Computed values

Within r2SCAN+rVV10, trigonal CdMgSe$_2$ in P3m1 is found to have a calculated band gap of 1.90 eV.
orthorhombic B$_2$Ga$_2$O$_7$Sr in Cmcm was studied in DFT (r2SCAN), where its calculated band gap equals 4.85 eV.
Within DFT (r2SCAN), tetragonal MgP$_2$ in P4$_3$2$_1$2 is found to have a calculated band gap of 1.66 eV.
Within DFT (r2SCAN), CaFe2O4-type BaDy$_2$O$_4$ (remark: 4f levels left out) is found to have a calculated band gap of 3.78 eV.
Within DFT (r2SCAN), Ag3Sc(PO4)2 in C2/m is found to have a calculated band gap of 2.13 eV.
tetragonal Os$_2$Si$_2$Y in I4/mmm was studied in DFT (r2SCAN), where its calculated band gap equals 0.00 eV.
CaCr2O4 in Pnma was studied in r2SCAN+U, where its calculated band gap equals 3.18 eV.
fischesserite Ag$_3$AuSe$_2$ was studied in DFT (r2SCAN), where its calculated band gap equals 0.43 eV. In experiments on it, the band gap is 0.9 eV (powder, diffuse reflectance).
Within r2SCAN+rVV10, monoclinic Cl$_3$Y in C2/m is found to have a calculated band gap of 5.02 eV.
Within DFT (r2SCAN), monoclinic BiLaO$_6$Sr$_2$ in P2$_1$/c is found to have a calculated band gap of 2.50 eV.
rhombohedral BiO$_3$Y in R3c was studied in DFT (r2SCAN), where its calculated band gap equals 3.59 eV. When BiO3Y (defective fluorite-type cubic, Fm-3m) is measured, the smallest direct gap is 3.6 eV (film, spectroscopic ellipsometry and optical transmission).
Within DFT (r2SCAN), BaNpO4(OH)·H2O in P-1 is found to have a calculated band gap of 1.69 eV.
Within r2SCAN+rVV10, orthorhombic Cl$_4$GaTl in Pnma is found to have a calculated band gap of 4.68 eV.
Within DFT (r2SCAN), tetragonal BeMgP$_4$Si$_2$ in I$\bar{4}$ is found to have a calculated band gap of 1.57 eV.
cubic CuPd$_7$ in Fm$\bar{3}$m was studied in DFT (r2SCAN), where its calculated band gap equals 0.00 eV.
Within r2SCAN+U, La2NiCoO6 in R-3 is found to have a calculated band gap of 0.58 eV.
orthorhombic P$_2$W in Cmc2$_1$ was studied in DFT (r2SCAN), where its calculated band gap equals 0.00 eV. Measurements on P2W (Cmc21) find a band gap of 0 eV (a metal, no gap).
Within r2SCAN+U, monoclinic Ag$_2$CuFeO$_4$ in P2/m is found to have a calculated band gap of 0.42 eV.
orthorhombic EuH$_2$ in Pnma was studied in DFT (r2SCAN), where its calculated band gap equals 0.40 eV. Experiment gives it a band gap of 1.85 eV (optical absorption).
As2Se2S in R3m was studied in r2SCAN+rVV10, where its calculated band gap equals 0.79 eV. As measured, As2Se2S (amorphous) has an optical gap of 1.62 eV (298 K, photon energy where absorption coefficient is about 8 cm-1, optical transmission).
tetragonal AgBa$_2$O$_6$Sb in I4/m was studied in DFT (r2SCAN), where its calculated band gap equals 1.00 eV.
monoclinic Ba$_2$Cu$_2$S$_5$Zr in C2/m was studied in DFT (r2SCAN), where its calculated band gap equals 0.33 eV.
Within r2SCAN+U, Sr2MnSn2O8 in C2/m is found to have a calculated band gap of 2.92 eV.
Within DFT (r2SCAN), β-AsLiO$_6$U is found to have a calculated band gap of 2.66 eV.
Within DFT (r2SCAN), orthorhombic GeIr in Pnma is found to have a calculated band gap of 0.00 eV. Experiment gives it a band gap of 0 eV (B13, MnP type, a metal, no gap).
Within DFT (r2SCAN), monoclinic Al$_2$Cu$_2$SSe$_3$ in C2 is found to have a calculated band gap of 1.67 eV.
Within DFT (r2SCAN), tetragonal PW$_3$ in I$\bar{4}$2m is found to have a calculated band gap of 0.00 eV. In the lab, PW3 (I-4) shows a band gap of 0 eV (a metal, no gap).
triclinic As$_2$Ni$_2$O$_7$ in P1 was studied in r2SCAN+U, where its calculated band gap equals 3.22 eV.
monoclinic CoF$_4$Ra in P2$_1$ was studied in r2SCAN+U, where its calculated band gap equals 3.95 eV.
Within r2SCAN+rVV10, trigonal Bi$_2$Pb$_2$Te$_5$ in P$\bar{3}$m1 is found to have a calculated band gap of 0.00 eV.
Within r2SCAN+rVV10, trigonal Mo$_3$S$_4$Se$_2$Te$_2$W in P3m1 is found to have a calculated band gap of 0.00 eV.
Within DFT (r2SCAN), Y3NiAlS7 in P63 is found to have a calculated band gap of 1.63 eV.